With HSE06+D3, we obtain for gamma-GaSe (R3m) (+2.4% uniaxial strain along [1-100], other dimensions held) a calculated minimum direct band gap of 1.629 eV, an E_strained − E_unstrained of 3.735 meV/atom and a uniaxial tensile stress (negative in compression) of 2.173 GPa. In the lab, unstrained GaSe (R3m) shows a band gap of 2.0 eV.

Calculations on C5H9NO6S (P-1) (+3% uniaxial strain along [001], other dimensions held) with HSE06+D3 yield a calculated minimum direct band gap of 4.760 eV, an E_strained − E_unstrained of 0.506 meV/atom and a uniaxial tensile stress (negative in compression) of 1.176 GPa.

With GW (G0W0@PBEsol), we obtain for tetragonal perovskite barium titanate a calculated minimum direct band gap of 3.809 eV. In the lab, it shows a smallest direct gap of 3.05 eV (tetragonal, single crystal, 298 K, from k^2 extrapolation, optical absorption edge).

Calculations on Sr3In2O5Se (P4/mmm) with DFT (PBEsol) yield a calculated minimum direct band gap of 0.777 eV.

Calculations on monoclinic HgCd2Mg3Te6 (Cm) (+3% [100] uniaxial strain, lateral dimensions fixed) with M06-SX yield a calculated minimum direct band gap of 1.808 eV.

With DFT (r2SCAN), we obtain for rhombohedral Ga3InP3As (R3m) a calculated minimum direct band gap of 0.740 eV.

With evGW0@r2SCAN, we obtain for triclinic Li4SiGeS6 (P1) a calculated minimum direct band gap of 5.041 eV.

With TASK, we obtain for cubic GeHfO3 (Pm-3m) (under 12 GPa) a calculated minimum direct band gap of 2.732 eV.

With HSE06+D3, we obtain for triclinic CF5NS2 (P-1) ((100)-plane biaxial strain: +2%) a calculated minimum direct band gap of 4.833 eV.

Calculations on beta-krypton difluoride (under 2 GPa) with HSE06+D3 yield a calculated minimum direct band gap of 5.311 eV and a hole eff. mass (directional harmonic avg.) of 1.855 m_0.

With DFT-LDA, we obtain for cubic tungsten trioxide (under 5 GPa) a calculated minimum direct band gap of 1.632 eV. Measurements on WO3 (P21/c) at ambient pressure find a smallest direct gap of 3.5 eV (direct optical gap, photoelectrochemical).

With DFT (PBEsol), we obtain for monoclinic Pb3STeSe (C2/m) ((100)-plane biaxial strain: +1.2%) a calculated minimum direct band gap of 0.327 eV.

With mBJ, we obtain for rhombohedral Al3InBN5 (R3m) a calculated minimum direct band gap of 1.869 eV.

With hybrid DFT (HSE06), we obtain for tetragonal AuLiRb2H6 (I4/mmm) (uniaxial strain ∥ [100]: -0.5%) a calculated minimum direct band gap of 3.859 eV.

Calculations on monoclinic MgCa4SrS6 (C2/m) with DSH yield a calculated minimum direct band gap of 4.872 eV and a median of the energy distribution of optical transitions of 8.401 eV.

Calculations on orthorhombic zirconium trisulfide (Cmcm) (under 4.5 GPa) with B1WC yield a calculated minimum direct band gap of 1.634 eV. Experiment gives ZrS3 (ZrSe3 type, P21/m) at ambient pressure a smallest direct gap of 2.57 eV (single crystal, E perpendicular to b, optical absorption).

With mBEEF, we obtain for Mg2ZnGeO4 (C2/m) a calculated minimum direct band gap of 2.903 eV.

With HSEsol, we obtain for ScN (P42/mnm) (on the lattice of GaN) a calculated minimum direct band gap of 2.713 eV and a hole eff. mass (directional harmonic avg.) of 1.372 m_0. Measurements on unstrained ScN (rock-salt, Fm-3m) find a smallest direct gap of 2.1 eV.

Calculations on triclinic C6H10Cl4N4Pt (P-1) with HSE06+D3(BJ) yield a calculated minimum direct band gap of 3.965 eV.

With hybrid DFT (HSE06), we obtain for orthorhombic B6NAs5 (Pmm2) a calculated minimum direct band gap of 1.167 eV.

With DFT (r2SCAN), we obtain for Sn5STe4 (C2/m) (remark: doubtful: the gap is so narrow that the bands may be crossed or inverted) a calculated minimum direct band gap of 0.069 eV.

Calculations on rhombohedral Mg4HgSe2Te3 (R3m) (+1.6% [11-20] uniaxial strain, lateral dimensions fixed) with hybrid DFT (HSE06) yield a calculated minimum direct band gap of 1.486 eV and a hole eff. mass (directional harmonic avg.) of 0.311 m_0.

With DFT (r2SCAN), we obtain for tetragonal Y2Sr2O5 (P4/mmm) a calculated minimum direct band gap of 3.051 eV.

With r2SCAN0, we obtain for tetragonal AlYSc2N4 (P4mm) a calculated minimum direct band gap of 2.001 eV.

Calculations on monoclinic C10H10Br4N2Pt (C2/m) (cell parameters taken from C10H10Cl4N2Pt) with evGW0@r2SCAN yield a calculated minimum direct band gap of 2.792 eV.

With hybrid DFT (HSE06), we obtain for 2H-molybdenum ditelluride (P63/mmc) (applied [11-20]–[0001] shear of +3%) a calculated minimum direct band gap of 1.443 eV. When unstrained MoTe2 (P63/mmc) is measured, the smallest direct gap is 1.03 eV (room-temperature photoluminescence).

With HLE17, we obtain for an atomically thin sheet of GeBiSbTe4 (in-plane εxx = εyy = +1.2%) a calculated minimum direct band gap of 0.543 eV.

With hybrid DFT (HSE06), we obtain for trigonal Ga3InP4 (P3m1) a calculated minimum direct band gap of 1.714 eV.

Calculations on orthorhombic MoNb2O8 (Cmm2) with MGGAC yield a calculated minimum direct band gap of 2.255 eV.

With hybrid DFT (HSE06), we obtain for InGaZnO4 (R3m) a calculated minimum direct band gap of 2.959 eV. In experiments on InGaZnO4 (R-3m), the band gap is 3.5 eV (single crystal).

Calculations on monoclinic PS3F (Pc) (under biaxial strain of +3.6% in the (100) plane, other dimensions fixed) with HLE17 yield a calculated minimum direct band gap of 2.806 eV.

With Hartree-Fock, we obtain for SnBr2 (Pnma) a calculated minimum direct band gap of 8.579 eV. Experimentally, it has a band gap of 3.5 eV (single crystal, 300 K, optical absorption).